Simulation summary

TaNi$_6$In [P$\bar{6}$m2, hexagonal] | LDA | density of states within about 0.2 eV of the Fermi energy 0.443 states/eV per atom
AgPt$_3$ [Pmmm, orthorhombic] | PBEsol | total EPC strength λ 0.358 | electronic mean free path at T = 300 K 6.582 nm
zinc selenate [I4$_1$/a, tetragonal] | LDA | compression modulus 58 GPa
ordered Sn$_{0.5}$Ge$_{0.5}$S$_{0.75}$Se$_{0.25}$ [Cm, monoclinic], (001) biaxial strain, ε = +2% | r2SCAN (remark: doubtful: it relaxed to a cell whose proportions differ from the given one's by over 8%) | volume 24.9 Å3/atom
Zr$_6$RuAlC$_4$ [P$\bar{6}$m2, hexagonal] | HSE06 (remark: doubtful: it includes the strain energy of another functional's geometry) | formation enthalpy -0.83 eV atom⁻¹
MnSnNi$_{10}$ [C2/m, monoclinic] | HSEsol | volume 11.5 Å3/atom
Ruddlesden-Popper Ba2ZrO4 [I4/mmm] | PBEsol | lowest optical phonon frequency at Γ (imaginary shown as negative) 77.88 cm^-1
Zn$_4$Cd$_2$Te$_5$Se [Cm, monoclinic] | GLLB-SC | theoretical E$_g$ 1.30 eV
CaAuSb [P63mc], -2.4% uniaxial strain along [1-100] | PBEsol | volume 23.6 Å3/atom; vs lab value: unstrained CaAuSb (P63/mmc): volume 23.85 Å³/atom (diffraction)
YInSe$_2$ [R$\bar{3}$m, rhombohedral] | MACE-MPA-0 (machine-learned potential) | volume 29.4 Å3/atom
Y$_2$InSn [Amm2, orthorhombic] | PBEsol | room-temperature resistivity 34.4 μΩ·cm
wurtzite ZnO [P63mc], -2.25% biaxial strain in the (10-10) plane, other dimensions held | HSE06 | theoretical minimum direct band gap 2.596 eV; vs lab value: unstrained ZnO (P63mc): band gap 3.44 eV (0 K, direct)
LiAgZnIn [F$\bar{4}$3m, cubic] | HSE12 | compression modulus 59 GPa
Na$_5$CuO$_2$Te [P4/mmm, tetragonal] | PET-MAD-S 1.6 (machine-learned potential) (remark: without LO-TO splitting) | highest optical phonon frequency at Γ 633 cm^-1
YCuInAl$_4$ [P4/mmm, tetragonal] | HSE06 (remark: doubtful: it includes the strain energy of another functional's geometry) | formation enthalpy -0.27 eV atom⁻¹
CSe [Pnma, orthorhombic] | HSE06+D3 | volume 32.9 Å3/atom